Simulation summary

r2SCAN gives tetragonal YPt₂Zn₂ (I4/mmm, no. 139) a bulk modulus B_0 of 128 GPa.
r2SCAN predicts that monoclinic Co₂Rh₂Ir₃ (C2/m, no. 12) has a bulk modulus B_0 of 287 GPa.
Experimentally, Mn3Ge (hexagonal kagome, antiferromagnetic, P63/mmc) has a bulk modulus of 65.9 GPa (single crystal, 300 K, resonant ultrasound spectroscopy). r2SCAN predicts that L12 Mn₃Ge (Pm3̄m, no. 221) has a bulk modulus B_0 of 84 GPa.
r2SCAN gives monoclinic Ni₇Sn₃ (C2/m, no. 12) a bulk modulus B_0 of 171 GPa.
r2SCAN predicts that hexagonal ScCu₃Zn₂ (P6₃/mmc, no. 194) has a bulk modulus B_0 of 114 GPa.
r2SCAN predicts that cubic SrScRh₄ (F4̄3m, no. 216) has a bulk modulus B_0 of 150 GPa.
r2SCAN gives Sc2Zr3Ru2 (C2/m) a bulk modulus B_0 of 101 GPa.
r2SCAN gives tetragonal TiIr₄Zn₂Ga (P4/mmm, no. 123) a bulk modulus B_0 of 247 GPa.